{"compound": "scandium(III) fluoride", "space_group": "Pm-3m", "system": "on the r2SCAN structure", "method": "r2SCAN with independent particles and HSE06's gap, where absorption reaches 1 per μm", "remark": "by direct transitions alone, 0.51 eV above the indirect gap", "computed optical bandgap (E_g^opt) [eV]": 9.31}
{"compound": "Cs3Bi2I6Cl3", "space_group": "P-3m1", "method": "r2SCAN+D3", "formation energy per atom [eV atom⁻¹]": -1.32}
{"compound": "alpha-elemental tantalum", "method": "DFT (LDA)", "longitudinal acoustic velocity (v_L) [km/s]": 4.22, "v_T [km/s]": 1.98, "Debye temperature T_D [K]": 257, "experiment": "longitudinal speed of sound 4100 m/s (bcc), transverse speed of sound 2036 m/s (293 K), Debye temperature 240 K (low-temperature value)"}
{"compound": "orthorhombic gadolinium ferrite", "method": "vdW-DF2", "computed bandgap [eV]": 0.38, "experiment": "band gap 2.18 eV (powder, UV-vis diffuse reflectance)"}
{"compound": "beta-strontium carbodiimide", "method": "rVV10", "volume [A^3/atom]": 17.2, "experiment": "volume 17.12 Å³/atom (293 K, diffraction)"}
{"compound": "Zn3In2S6", "space_group": "P3m1", "system": "on the r2SCAN+rVV10 structure", "method": "r2SCANh", "computed lowest direct bandgap [eV]": 0.80, "experiment": "band gap 2.8 eV (optical absorption)"}
{"compound": "Y5Si3", "space_group": "P63/mcm", "method": "DFT-PBEsol", "formation energy per atom [eV atom⁻¹]": -0.77}
{"compound": "cubic niobium-three-tin", "method": "r2SCAN+D3", "magnetic moment [Bohr magnetons per atom]": 0.13}
{"compound": "cubic barium metatitanate", "method": "DFT-PBEsol", "C33 [GPa]": 319, "C44 [GPa]": 126, "C66 [GPa]": 126, "experiment": "C44 108 GPa (cubic, single crystal, paraelectric phase)"}
{"compound": "Mn3Al2Si3O12", "space_group": "Ia-3d", "method": "RPBE", "shear modulus (isotropic average) [GPa]": 75.7, "orientation-averaged Young's modulus [GPa]": 194, "isotropic Poisson's ratio": 0.279, "C11 [GPa]": 250, "C12 [GPa]": 94.5, "C13 [GPa]": 94.5, "experiment": "shear modulus 93.35 GPa (garnet, single crystal, 298 K, Hill average of single-crystal constants, resonance), Poisson's ratio 0.274 (garnet, 298 K, Hill average from single-crystal constants, resonance), C11 309.5 GPa (spessartite, garnet, single crystal, 298 K, 95 mol% spessartite), C12 113.5 GPa (spessartite, garnet, single crystal, 298 K, 95 mol% spessartite)"}
{"compound": "rocksalt zirconium(IV) carbide", "space_group": "Fm-3m", "method": "PET-MAD, Reuss's bound at 300 K, on a structure that the potential relaxed and DFT didn't", "incompressibility [GPa]": 207, "experiment": "bulk modulus 214.2 GPa (NaCl type (B1), 298 K, porous sample, density 6.118 g/cm3)"}
{"compound": "beta-gallium sesquioxide", "space_group": "C2/m", "system": "on the r2SCAN structure", "method": "B3LYP", "computed bandgap [eV]": 4.49, "experiment": "band gap 4.6 eV (β)"}
{"compound": "dolerophanite (copper(II) oxysulfate)", "method": "DFT-PBEsol", "volume [A^3/atom]": 11.9, "experiment": "volume 11.94 Å³/atom (diffraction)"}
{"compound": "barium yttrium tantalate", "space_group": "Fm-3m", "method": "r2SCANh", "electronic contribution to the dielectric constant": 4.08}
{"compound": "rocksalt strontium monoselenide", "space_group": "Fm-3m", "method": "PBE0", "remark": "without LO-TO splitting", "highest-frequency Γ mode without LO–TO splitting [cm^-1]": 134, "experiment": "zone-centre TO phonon 141 cm⁻¹"}
{"compound": "LiAl(PO4)(OH)", "space_group": "P-1", "method": "B3LYP", "formation energy per atom [eV atom⁻¹]": -2.56}